Simulation summary

the AsCd$_2$Cl(11$\bar{2}$0) surface (P3m1) (t$_{film}$ = 9.0 Å) was studied in PW91, where its VBM depth below vacuum equals 5.19 eV.
the rock salt PbS(001) surface (t$_{film}$ = 11.8 Å) was studied in DFT (PBEsol), where its VBM depth below vacuum equals 4.44 eV. In the lab, PbS (Fm-3m) shows an ionisation energy of 5 eV (photoemission threshold).
Within r2SCAN meta-GGA, the Ag$_3$PS$_4$(100) surface (Pmn2$_1$) (t$_{film}$ = 15.1 Å) is found to have a VBM depth below vacuum of 5.76 eV.
Within DFT (PBE), the A-type O$_3$Sc$_2$(0001) surface (t$_{film}$ = 11.1 Å) is found to have a VBM depth below vacuum of 6.96 eV.
the AgFSSr(100) surface (P4/nmm) (t$_{film}$ = 8.1 Å) was studied in DFT (PBEsol), where its VBM depth below vacuum equals 3.94 eV.
Within r2SCAN meta-GGA, the Cd$_2$SeTe(100) surface (P4/nmm) (t$_{film}$ = 4.2 Å) is found to have a VBM depth below vacuum of 4.96 eV.
the GaLiSe$_2$(11$\bar{2}$0) surface (R3m) (t$_{film}$ = 6.1 Å) was studied in MS2, where its VBM depth below vacuum equals 6.08 eV.
Within revPBE+D3(BJ), a (11$\bar{2}$0)-oriented film of MgSe$_2$Zn (around 10 angstroms thick, outermost selenium swapped out for tellurium) is found to have a VBM depth below vacuum of 5.65 eV.
the Li$_2$O$_3$Si(110) surface (Cmc2$_1$) (t$_{film}$ = 14.0 Å) was studied in DFT (PBEsol), where its VBM depth below vacuum equals 5.86 eV.
Within DFT (PBE), an atomically thin sheet of GeSe$_8$SiSn$_2$ is found to have a VBM depth below vacuum of 5.74 eV.
A sheet of AlCl3 was studied in r2SCAN meta-GGA, where its VBM depth below vacuum equals 8.34 eV.
Within HSE06@PBE, an atomically thin sheet of MgO$_6$Sn$_5$ (Pm) (2-layer slab) (remark: doubtful) is found to have a VBM depth below vacuum of 4.67 eV.
An atomically thin sheet of PtSe$_4$Sn was studied in DFT-LDA, where its VBM depth below vacuum equals 5.59 eV.
Within DFT (PBE), an atomically thin sheet of orthorhombic GeSe (number of layers: 1) is found to have a VBM depth below vacuum of 4.48 eV. Experiment gives GeSe (orthorhombic layered, Pnma) an ionisation energy of 5.48 eV (XPS).
Within HSE06 hybrid DFT, the GeMgN$_2$(11$\bar{2}$0) surface (P3m1) (t$_{film}$ = 6.5 Å) is found to have a VBM depth below vacuum of 5.88 eV.
Within DFT (PBEsol), the (110) surface of zinc-blende SiGe (F-43m) (3.9 Å film, hydrogen-capped) is found to have a VBM depth below vacuum of 4.97 eV.
Within DFT (PBE), the BiLi$_2$S$_4$Sc(010) surface (C2/m) (t$_{film}$ = 7.6 Å) is found to have a VBM depth below vacuum of 5.64 eV.
Within PBE0@PBE, an atomically thin sheet of AgBr$_4$Sb (P2/m) (2-layer slab) is found to have a VBM depth below vacuum of 7.45 eV.
Within HSE06 hybrid DFT, the (100) surface of GaAlAs2 (Pmn21) (8.1 Å film) is found to have a VBM depth below vacuum of 5.79 eV.
the Al$_2$AsP(11$\bar{2}$0) surface (R3m) (t$_{film}$ = 5.9 Å) was studied in DFT (PBEsol), where its VBM depth below vacuum equals 5.47 eV.
Within DFT (PBE), a (110) film of TiSnS4 (about 8 Å thick (on the ordered crystal's own axes)) is found to have a VBM depth below vacuum of 6.08 eV.
Within r2SCAN+D3(BJ), a sheet of CdCl2 (R-3m) (5 layers) is found to have a VBM depth below vacuum of 8.30 eV.
An atomically thin sheet of Al$_4$Ga$_2$S$_3$Se$_3$ was studied in DFT (PBE) (remark: doubtful), where its VBM depth below vacuum equals 6.08 eV.
A sheet of Sb2TeS2 was studied in DFT-LDA, where its VBM depth below vacuum equals 5.31 eV.
the AlInO$_4$Zn(11$\bar{2}$0) surface (R3m) (t$_{film}$ = 4.9 Å) was studied in HSEsol, where its VBM depth below vacuum equals 6.68 eV.
A (11$\bar{2}$0)-oriented surface of alpha-alane (AlH$_3$) (t$_{film}$ = 11.2 Å) was studied in AM05, where its VBM depth below vacuum equals 6.34 eV.
A sheet of BN (P-6m2) (1 layer) was studied in SCAN, where its VBM depth below vacuum equals 6.07 eV.
Within HSE06@PBE, the (100) surface of Al5PAs4 (I-4) (13.4 Å film) is found to have a VBM depth below vacuum of 4.97 eV.
Within DFT (PBE), the GeSi$_2$Sn(11$\bar{2}$0) surface (P3m1) (H-capped slab of thickness 6.2 Å) is found to have a VBM depth below vacuum of 5.09 eV.
Within WC, the beta-GaN(110) surface (t$_{film}$ = 8.1 Å) is found to have a VBM depth below vacuum of 5.71 eV. In experiments on GaN (P63mc), the ionisation energy is 7.5 eV (p-type; sum of electron affinity and band gap).
the HfO$_4$Sr$_2$(010) surface (Pbam) (t$_{film}$ = 10.3 Å) was studied in DFT (PBE), where its VBM depth below vacuum equals 4.36 eV.
the 2H-CSi(10$\bar{1}$0) surface (H-capped slab of thickness 8.0 Å) was studied in DFT (PBEsol), where its VBM depth below vacuum equals 4.97 eV.